Simulation summary

N₃Ti₄ (Cmmm) by r²SCAN → cell length a 5.955 Å, cell parameter along the b axis 8.405 Å, unit-cell parameter c 3.000 Å, crystallographic density Dx 5.165 g/cm3, average distance from each atom to its closest neighbor 2.074 Å, shortest Ti–X distance (X in the first shell) 2.057 Å
TeTi (Pnma) by GGA-PBEsol → cell length a 6.728 Å, cell parameter along the b axis 3.678 Å, unit-cell parameter c 6.659 Å, crystallographic density Dx 7.073 g/cm3, average distance from each atom to its closest neighbor 2.681 Å
Pd₅Sn (C2/m), biaxially strained by +1.5% in the (010) plane by r²SCAN → cell length a 8.818 Å, cell parameter along the b axis 3.954 Å, unit-cell parameter c 5.657 Å, crystallographic density Dx 11.45 g/cm3, average distance from each atom to its closest neighbor 2.781 Å, shortest Pd–X distance (X in the first shell) 2.773 Å
BaN₂O₄SrTa₂ (I4mm) by r²SCAN → cell length a 5.680 Å, unit-cell parameter c 8.605 Å, crystallographic density Dx 8.120 g/cm3, average distance from each atom to its closest neighbor 2.103 Å
BaCN₂ (R3̄m), biaxially strained by -0.5% in the (0001) plane by HSE → cell length a 4.276 Å, unit-cell parameter c 15.38 Å, crystallographic density Dx 3.628 g/cm3, average distance from each atom to its closest neighbor 1.624 Å, shortest C–X distance (X in the first shell) 1.229 Å, longest center-to-vertex distance in the C coordination polyhedron 1.229 Å [measured: unstrained BaCN2 (orthorhombic, Pn21a or Pnma): density 3.11 g/cm³ (single crystal, X-ray density, X-ray diffraction)]
F₂HNa (R3̄m) by r²SCAN → cell length a 3.426 Å, unit-cell parameter c 13.71 Å, crystallographic density Dx 2.216 g/cm3, average distance from each atom to its closest neighbor 1.423 Å, mean Na–neighbor distance (6 nearest neighbors) 2.288 Å [measured: a = 3.474, c = 13.75 Å (diffraction), density 2.14 g/cm³]
MoS₅SeW₂ (Cm) by r2SCAN+D3(BJ) → cell length a 16.58 Å, cell parameter along the b axis 3.190 Å, unit-cell parameter c 6.526 Å, crystallographic density Dx 7.047 g/cm3, average distance from each atom to its closest neighbor 2.415 Å, cell angle beta (conventional cell) 106.3 degrees
I₂Lu₂Pb (R3̄m), biaxially strained by -1.5% in the (0001) plane by r2SCAN+D3(BJ) → cell length a 4.250 Å, unit-cell parameter c 31.80 Å, crystallographic density Dx 8.124 g/cm3, average distance from each atom to its closest neighbor 3.022 Å, shortest Pb–X distance (X in the first shell) 2.964 Å, longest center-to-vertex distance in the Pb coordination polyhedron 2.964 Å
GaPSc₂ (Cmcm) by r²SCAN → cell length a 3.857 Å, cell parameter along the b axis 21.03 Å, unit-cell parameter c 3.839 Å, crystallographic density Dx 4.065 g/cm3, average distance from each atom to its closest neighbor 2.552 Å, shortest Ga–X distance (X in the first shell) 2.519 Å
LaLu3N2Se2F2 (Cm), -0.5% biaxial strain in the (010) plane by r²SCAN → cell length a 13.19 Å, cell parameter along the b axis 3.816 Å, unit-cell parameter c 9.505 Å, crystallographic density Dx 7.859 g/cm3, average distance from each atom to its closest neighbor 2.372 Å, shortest N–X distance (X in the first shell) 2.162 Å
Ag₃CuTi₂ (P6̄m2), biaxially strained by +0.75% in the (112̄0) plane by r²SCAN → cell length a 4.576 Å, unit-cell parameter c 5.366 Å, crystallographic density Dx 8.298 g/cm3, average distance from each atom to its closest neighbor 2.605 Å, shortest Cu–X distance (X in the first shell) 2.628 Å, longest center-to-vertex distance in the Cu coordination polyhedron 2.959 Å
Ge₃Ir₂Ti₃ (P6̄2m) by GGA-PBEsol → cell length a 7.036 Å, unit-cell parameter c 2.894 Å, crystallographic density Dx 9.984 g/cm3, average distance from each atom to its closest neighbor 2.612 Å
BaZnO2 (Cmcm), at 5 GPa by r²SCAN → cell length a 3.432 Å, cell parameter along the b axis 11.85 Å, unit-cell parameter c 5.842 Å, crystallographic density Dx 6.564 g/cm3, average distance from each atom to its closest neighbor 2.149 Å, shortest Ba–X distance (X in the first shell) 2.709 Å
AuIS (P1̄) by r2SCAN+D3(BJ) → cell length a 5.489 Å, cell parameter along the b axis 5.988 Å, unit-cell parameter c 5.840 Å, crystallographic density Dx 6.927 g/cm3, average distance from each atom to its closest neighbor 2.380 Å, mean nearest-neighbour distance of I 2.653 Å
LaPtSn (P6̄m2) by r²SCAN → cell length a 4.702 Å, unit-cell parameter c 3.921 Å, crystallographic density Dx 10.01 g/cm3, average distance from each atom to its closest neighbor 2.926 Å, mean La–neighbor distance (12 nearest neighbors) 3.349 Å
Ag₂CdS₂Se₂Si (Fmm2) by HSE → cell length a 7.959 Å, cell parameter along the b axis 8.170 Å, unit-cell parameter c 11.88 Å, crystallographic density Dx 4.972 g/cm3, average distance from each atom to its closest neighbor 2.337 Å